First-principles data

With MACE-MPA-0 (machine-learned potential), we obtain for Sc4GeTe3 (Pm-3m) (Immm site ordering, fraction of unlike pairs = 50%) an incompressibility of 62 GPa. With SevenNet-l3i5 (machine-learned potential), we obtain for Au5Cd (P-62m) an incompressibility of 118 GPa. Calculations on KLi2Pb2Cl8 (P-1) with PET-MAD-S 1.6 (machine-learned potential) yield an incompressibility of 10 GPa. With DFT-PBEsol, we obtain for Cd4S2SeTe (P3m1) an incompressibility of 52 GPa. With DFT-PBEsol, we obtain for Ba5Bi2O2 (P4/mmm) an incompressibility of 40 GPa. Calculations on B2 NiAl (Pm-3m) with EAM (force field) yield an incompressibility of 100 GPa. In the lab, it shows a bulk modulus of 158 GPa. Calculations on GaS (P-3m1) with HSE06+D3 (remark: doubtful: the result may have an error that comes from the set-up or the analysis) yield an incompressibility of 17 GPa. In experiments on GaS (P63/mmc), the bulk modulus is 37 GPa. Calculations on CuSn4 (P3121) with DFT-PBEsol yield an incompressibility of 60 GPa. Calculations on Hf3ZrO8 (Cm) with SevenNet-0+D3(BJ) (machine-learned potential) yield an incompressibility of 193 GPa. Calculations on TiCo4Cu (F-43m) (using the TiCo4Pt cell parameters) with DFT-PBEsol (remark: doubtful) yield an incompressibility of 159 GPa. Calculations on Pt3Rh2Al (Cmmm) with DFT-PBEsol yield an incompressibility of 259 GPa. With PET-OMAD-S (machine-learned potential), we obtain for Ge3Se2Te (P2/m) an incompressibility of 61 GPa.